alpha-Cu<sub>2</sub>V<sub>2</sub>O<sub>7</sub>; r2SCANh; maximum magnetic moment on an individual atom: 0.72 μ_B; saturation magnetization: 0.00 T; FM stabilisation energy against the most favourable competing order: -3 meV per magnetic atom [expt.: ordered moment 0.84 μB (for Cu, 5 K, neutron powder diffraction)]